DFT results

At the DFT-PBE level, DyCuGe (P6₃mc, #186) shows a compressional wave velocity vp of 4.31 km/s, a transverse acoustic velocity of 2.52 km/s and a θD of 308 K. In the lab, AuIn2 (Fm-3m) shows a Debye temperature of 187 K (CaF2 type, calorimetric, from 1.4-4.2 K heat capacity, low-temperature calorimetry). According to rev-vdW-DF2, AuIn2 (Fm-3m) has a compressional wave velocity vp of 2.91 km/s, a transverse acoustic velocity of 1.36 km/s and a θD of 157 K. As measured, ZrC (Fm-3m) has a longitudinal speed of sound of 8.24 km/s (298 K) and a Debye temperature of 700 K (from elastic constants, per gram-atom basis, average or preferred value). At the rVV10 level, rock-salt ZrC (Fm-3m) shows a compressional wave velocity vp of 8.13 km/s, a transverse acoustic velocity of 4.94 km/s and a θD of 686 K. At the SCAN level, B2 PdIn shows a compressional wave velocity vp of 4.19 km/s, a transverse acoustic velocity of 1.80 km/s and a θD of 229 K. In the lab, FeGe (P213) shows a Debye temperature of 390 K (cubic B20, single crystal, calorimetric, low-temperature specific heat). According to AM05, B20 FeGe (P2₁3, #198) has a compressional wave velocity vp of 6.09 km/s, a transverse acoustic velocity of 3.38 km/s and a θD of 489 K. According to revPBE, Li₂MoO₄ (R3̄, #148) has a compressional wave velocity vp of 4.68 km/s, a transverse acoustic velocity of 2.53 km/s and a θD of 341 K. In the lab, Mn2SiO4 (Pnma) shows a longitudinal speed of sound of 6.988 km/s (olivine, single crystal, 298 K, Hill average of single-crystal constants, resonance), a transverse speed of sound of 3.636 km/s (olivine, single crystal, 298 K, Hill average of single-crystal constants, resonance) and a Debye temperature of 535.2 K (olivine, single crystal, 298 K, from elastic constants, Hill average of single-crystal constants, resonance). At the vdW-DF2 level, tephroite (Mn₂SiO₄) shows a compressional wave velocity vp of 6.20 km/s, a transverse acoustic velocity of 2.82 km/s and a θD of 401 K. Experimentally, Nb2AlC (P63/mmc) has a longitudinal speed of sound of 7165 m/s (211 MAX phase), a transverse speed of sound of 4.31 km/s (by ultrasonic pulse echo, on a polycrystal) and a Debye temperature of 540 K (211 MAX phase, calorimetric). According to AM05, Nb2AlC MAX phase (P63/mmc) has a compressional wave velocity vp of 7.34 km/s, a transverse acoustic velocity of 4.35 km/s and a θD of 590 K. As measured, CaF2 (Fm-3m) has a longitudinal speed of sound of 6.68 km/s (fluorite, isotropic polycrystal average), a transverse speed of sound of 3.665 km/s (fluorite, 295.5 K, Hill average of single-crystal constants, pulse ultrasonic) and a Debye temperature of 474 K (representative value). At the optB88-vdW level, CaF2 (Fm-3m) shows a compressional wave velocity vp of 6.65 km/s, a transverse acoustic velocity of 3.60 km/s and a θD of 498 K. Measurements on CdSiP2 (I-42d) find a Debye temperature of 282 K (chalcopyrite). According to r2SCAN+D3, CdSiP₂ (I4̄2d, #122) has a compressional wave velocity vp of 5.97 km/s, a transverse acoustic velocity of 3.26 km/s and a θD of 389 K. According to rev-vdW-DF2, Ba₂NiWO₆ (Fm3̄m, #225) has a compressional wave velocity vp of 5.50 km/s, a transverse acoustic velocity of 3.05 km/s and a θD of 428 K. Experimentally, SnS (Pnma) has a longitudinal speed of sound of 3715 m/s (ultrasonic pulse echo), a transverse speed of sound of 1701 m/s (ultrasonic pulse echo) and a Debye temperature of 270 K (orthorhombic, 80 K). According to DFT (LDA), α-SnS (Pnma, #62) has a compressional wave velocity vp of 3.82 km/s, a transverse acoustic velocity of 2.22 km/s and a θD of 254 K. As measured, EuOs4Sb12 (Im-3) has a Debye temperature of 304 K (filled skutterudite, single crystal, calorimetric, fitted together with an Einstein mode). At the r2SCAN+rVV10 level, EuOs₄Sb₁₂ (Im3̄, #204) shows a compressional wave velocity vp of 4.39 km/s, a transverse acoustic velocity of 2.41 km/s and a θD of 276 K. When CoSe2 (Pa-3) is measured, the Debye temperature is 345 K (calorimetric, low-temperature specific heat). At the AM05 level, cubic CoSe2 (Pa-3) shows a compressional wave velocity vp of 5.52 km/s, a transverse acoustic velocity of 3.22 km/s and a θD of 423 K. According to PBE+D3, CsCl-type TmCd has a compressional wave velocity vp of 3.35 km/s, a transverse acoustic velocity of 1.79 km/s and a θD of 200 K. In the lab, BaMn2P2 (I4/mmm) shows a Debye temperature of 348 K (ThCr2Si2-type tetragonal, single crystal, calorimetric, low-temperature heat capacity). According to DFT (LDA), BaMn2P2 (I4/mmm) has a compressional wave velocity vp of 5.29 km/s, a transverse acoustic velocity of 2.89 km/s and a θD of 368 K.